DFT results

When alpha-quartz silicon dioxide (space group #154) is calculated with SevenNet-l3i5 (machine-learned potential), the volume is 13.4 Å³/atom. Experimentally, it has a volume of 12.58 Å³/atom (298 K, diffraction).

We ran rSCAN on a 2D sheet of CdZnBr<sub>4</sub> and found that its electron affinity is 3.52 eV.

We ran HSE06@PBE on WMo3S7Se (space group P3m1) (+2% biaxial strain in the (0001) plane) and found that its computed band gap is 0.81 eV.

We ran PBE on A15 V<sub>3</sub>Pb (space group #223) and found that its density of states within about 0.2 eV of the Fermi level is 1.363 states/eV per atom.

We ran PBEsol on SnSiGe<sub>2</sub> (space group #25) and found that its lattice constant a is 5.193 Å, its lattice constant b is 5.227 Å, its lattice constant c is 2.909 Å, its density is 6.143 g/cm³ and its mean distance to the nearest neighbour is 2.676 Å.

When Al<sub>4</sub>PAs<sub>3</sub> (space group #25) (+2.25% biaxial strain in the (001) plane) is calculated with RPBE, the hole mass (harmonic mean over directions) is 0.241 m_e, the energy relative to the unstrained cell is 7.707 meV/atom and the mean in-plane stress, positive in tension is 2.316 GPa.

When Ag<sub>3</sub>In<sub>4</sub>Bi (space group #6) is calculated with PBE, the volume is 24.5 Å³/atom.

When LiScCo4Se8 (space group F-43m) is calculated with r2SCAN, the volume is 19.5 Å³/atom.

When marcasite-type iron diselenide (space group #58) (-1% biaxial strain in the (010) plane) is calculated with SevenNet-l3i5 (machine-learned potential), the energy relative to the unstrained cell is 1.869 meV/atom and the mean in-plane stress, positive in tension is -1.792 GPa.

When V<sub>2</sub>W<sub>3</sub>C<sub>2</sub>N<sub>3</sub> (space group #6) (-3% biaxial strain in the (001) plane) is calculated with PBEsol, the density of states within about 0.2 eV of the Fermi level is 0.168 states/eV per atom.

When Ge<sub>5</sub>Si<sub>11</sub> (space group #6) (-1% biaxial strain in the (010) plane) is calculated with r2SCAN, the volume is 20.5 Å³/atom.

When CsI (space group Fm-3m) (+1% biaxial strain in the (111) plane) is calculated with PBEsol, the computed band gap is 3.88 eV. Experiment gives CsI (B2 (CsCl type), Pm-3m) a band gap of 6.4 eV (at zero pressure).

When TaV<sub>3</sub>O<sub>8</sub> (space group #65) is calculated with PBEsol, the density of states within about 0.4 eV of the Fermi level is 0.427 states/eV per atom, the spin polarisation near the Fermi level is 88.82 % and the largest spin moment on one atom is 1.066 μB.

When a 2D sheet of SnPtS<sub>4</sub> (+3% uniaxial strain along a shortest lattice vector) is calculated with r2SCAN, the ionization energy is 6.55 eV.

We ran PW91 on Cd<sub>2</sub>TeS (space group #115) and found that its hole mass (harmonic mean over directions) is 0.150 m_e.

We ran MACE-MPA-0 (machine-learned potential) on PtCuAl (space group #156) and found that its lowest optical phonon at the zone centre (negative if imaginary) is 85.65 cm⁻¹.

We ran r2SCAN on BaSrZrSnO<sub>6</sub> (space group #216) and found that its energy of formation is -3.08 eV/atom.

We ran LDA on Ti<sub>2</sub>Ga (space group #194) (-1% uniaxial strain along [11-20]) and found that its density of states within about 0.2 eV of the Fermi level is 1.199 states/eV per atom.

We ran PBE+D3(BJ) on lithium tellurite (Li<sub>2</sub>TeO<sub>3</sub>) (space group #35) and found that its hole mass (harmonic mean over directions) is 1.175 m_e and its highest zone-centre vibration of the computed cell is 758.9 cm⁻¹.

We ran PBE+D3 on Li4CaSe2I2 (space group P4/mmm) and found that its mean electron mass is 0.57 m_e.

We ran PBE on Al<sub>2</sub>NP (space group #187) and found that its mean electron mass is 0.13 m_e.

We ran PBE on CdZn2S3 (space group P63mc) and found that its computed smallest direct gap is 1.407 eV.

We ran PBE on a 2D sheet of Sc<sub>4</sub>O<sub>3</sub>Se<sub>3</sub> and found that its electron affinity is 4.66 eV.

When Pb<sub>2</sub>NbSnO<sub>6</sub> (space group #123) is calculated with MACE-MPA-0 (machine-learned potential), the volume is 14.0 Å³/atom.

We ran r2SCAN on InGa<sub>2</sub>AlSb<sub>4</sub> (space group #160) (-1.5% uniaxial strain along [0001]) and found that its lattice constant a is 4.434 Å, its lattice constant c is 42.70 Å, its density is 5.266 g/cm³, its mean distance to the nearest neighbour is 2.662 Å, its shortest distance from Ga to its first shell of neighbours is 2.631 Å and its longest distance from Ga to its first shell of neighbours is 2.690 Å.

When Ta<sub>3</sub>NbAl<sub>4</sub> (space group #139) (on the lattice of Ta3NbRu4) is calculated with rSCAN, the computed band gap is 0.00 eV.

We ran PET-OMat-S (machine-learned potential) on hexagonal close-packed tantalum metal and found that its volume is 18.8 Å³/atom. In the lab, Ta (P-421m) shows a volume of 18.34 Å³/atom (diffraction).

We ran PBE+D3(BJ) on 1T-titanium diselenide (at 2 GPa) and found that its density of states within about 0.2 eV of the Fermi level is 0.318 states/eV per atom and its mean Fermi velocity is 4.465 10⁵ m/s.

When GdYbAl2O6 (space group P-3m1) is calculated with PBEsol (remark: 4f moments left out), the net moment is 0.70 μB/atom.

We ran PBEsol on titanium aluminide (TiAl) (space group #187) (at 12 GPa) and found that its lattice constant a is 2.748 Å, its lattice constant c is 4.516 Å, its density is 4.208 g/cm³, its mean distance to the nearest neighbour is 2.748 Å, its shortest distance from Ti to its first shell of neighbours is 2.748 Å and its longest distance from Ti to its first shell of neighbours is 2.760 Å. Experiment gives TiAl (γ, P4/mmm) at ambient pressure a density of 3.7 g/cm³.

When L12 titanium trialuminide (space group #221) is calculated with EAM (force field), the shear modulus (Hill average) is 22.77 GPa, the Young's modulus (Hill average) is 59.33 GPa, the elastic constant C11 is 71.34 GPa, the elastic constant C12 is 39.61 GPa, the elastic constant C44 is 29.00 GPa and the Poisson's ratio (Hill average) is 0.303. Experiment gives TiAl3 (tI8, I4/mmm) a shear modulus of 93 GPa (polycrystal, average of single-crystal constants). Experiment gives TiAl3 (I4/mmm) a Young's modulus of 220 GPa (nanoindentation) and a Poisson's ratio of 0.16 (single crystal).

When GdCoPd<sub>12</sub> (space group #226) is calculated with PBE+U, the lattice constant a is 12.41 Å.